{"formula": "ZrS₂", "sg": "P6₃mc", "case": "-3% biaxial strain in the (0001) plane", "xc": "HSE06+D3", "perpendicular strain ε⊥ along the (0001) normal [%]": 1.329}
{"formula": "NiSnF6", "sg": "R-3", "case": "-3% uniaxial strain along [0001], other dimensions held", "xc": "DD-r²SCANH", "computed band gap [eV]": 8.49}
{"formula": "TiCo₂Si", "sg": "Fm3̄m", "xc": "BLYP", "total magnetic moment per atom [μB/atom]": 0.50, "measured": "saturation moment per atom = 0.49 μB (L2_1)"}
{"formula": "InGa3As2Bi2", "sg": "Amm2", "xc": "AM05", "remark": "doubtful: it includes the strain energy of another functional's geometry", "ΔHf [eV atom⁻¹]": -0.06}
{"formula": "Sc2S", "sg": "P63mc", "xc": "r2SCAN", "remark": "doubtful", "300 K lattice-scattering resistivity in the basal plane [μΩ cm]": 174.5, "300 K lattice-scattering resistivity along c [μΩ cm]": 140.9, "dimensionless electron–phonon coupling λel-ph": 0.909, "electron mean free path (EMFP) at room temperature [nm]": 2.524}
{"formula": "ordered Zr₀.₅Ti₁.₅N", "sg": "Amm2", "xc": "PBEsol", "ΔHf [eV atom⁻¹]": -1.41}
{"formula": "Ge₂MgSe₂Te", "sg": "Immm", "xc": "SevenNet-0 (machine-learned potential)", "lowest Γ-point phonon frequency excluding acoustic modes (imaginary reported as negative) [1/cm]": -111.6}
{"formula": "Li₂AlRhO₄", "sg": "P2/m", "xc": "LDA", "remark": "without LO-TO splitting", "highest phonon wavenumber at q = 0 (without LO–TO splitting) [1/cm]": 639}
{"formula": "SrYScTe₄", "sg": "P2/m", "case": "+1.6% biaxial strain in the (001) plane", "xc": "PET-OMAD-S (machine-learned potential)", "strain energy [meV per atom]": 3.279, "half-trace of the in-plane stress tensor (compression negative) [GPa]": 0.933}
{"formula": "MnRuAs₄", "sg": "P2/m", "xc": "r2SCAN", "remark": "doubtful", "volume [Å^3/atom]": 17.0}
{"formula": "MnP-type VS", "case": "-0.5% biaxial strain in the (001) plane", "xc": "vdW-DF2", "density of states N(E) averaged over approximately EF ± 0.2 eV [states/eV per atom]": 0.894, "strain energy [meV per atom]": 0.678, "half-trace of the in-plane stress tensor (compression negative) [GPa]": -0.886}
{"formula": "PSeCl", "sg": "P21/m", "xc": "rVV10", "computed direct gap Eg,dir [eV]": 0.578}
{"formula": "NaCuHgSnSe₄", "sg": "I4̄", "case": "+1.2% biaxial strain in the (110) plane", "xc": "r²SCAN+rVV10", "strain energy [meV per atom]": 1.928, "half-trace of the in-plane stress tensor (compression negative) [GPa]": 0.953}
{"formula": "CuHg₂AlS₄", "sg": "I4̄2m", "xc": "r2SCAN", "conduction-band effective mass [m_0]": 0.11}
{"formula": "SrMgAu₂Si₂", "sg": "P3̄m1", "xc": "HSEsol+SOC", "computed band gap [eV]": 0.00}
{"formula": "ZrTiTa₄Mo₆", "sg": "C2/m", "case": "at 7.5 GPa", "xc": "r2SCAN", "lowest Γ-point phonon frequency excluding acoustic modes (imaginary reported as negative) [1/cm]": 110.9}
{"formula": "Ba₂CaZn₃O₃S₃", "sg": "R3", "xc": "r2SCAN", "volume [Å^3/atom]": 19.8}
{"formula": "Tl2SCl4IBr", "sg": "I4mm", "xc": "PBEsol", "volume [Å^3/atom]": 27.3}
{"formula": "Nb₂Zn", "sg": "I4/mcm", "xc": "PET-OMat-S (machine-learned potential)", "ΔHf [eV atom⁻¹]": 0.04}
{"formula": "Ni₅SnSb", "sg": "P4/mmm", "xc": "LDA", "density of states N(E) averaged over approximately EF ± 0.2 eV [states/eV per atom]": 0.498}
{"formula": "LiSi₂P₃", "sg": "Imm2", "xc": "HSE06", "lowest Γ-point phonon frequency excluding acoustic modes (imaginary reported as negative) [1/cm]": 103.4}
{"formula": "FeC₂N₂S₂", "sg": "C2/m", "case": "+1.5% uniaxial strain along [100], other dimensions held", "xc": "BEEF-vdW", "remark": "not the ground state", "density of states N(E) averaged over approximately EF ± 0.2 eV [states/eV per atom]": 0.417, "spin polarization ratio near the Fermi energy [%]": -100, "largest single-site spin moment (m_max) [μB]": 3.457, "strain energy [meV per atom]": 0.937, "stress along the uniaxial loading direction (positive for tension) [GPa]": 1.667, "measured": "unstrained FeC2N2S2 (C2/m): ordered moment = 4.95 μB (for Fe, 10 K, neutron powder diffraction)"}
{"formula": "MgCdZn₂S₄", "sg": "P4̄2m", "case": "+1% biaxial strain in the (001) plane", "xc": "r2SCAN", "remark": "without LO-TO splitting", "highest phonon wavenumber at q = 0 (without LO–TO splitting) [1/cm]": 351}
{"formula": "ordered Ti₀.₅Zr₀.₅Mo₂", "sg": "F4̄3m", "xc": "EV93", "density of states N(E) averaged over approximately EF ± 0.2 eV [states/eV per atom]": 0.574}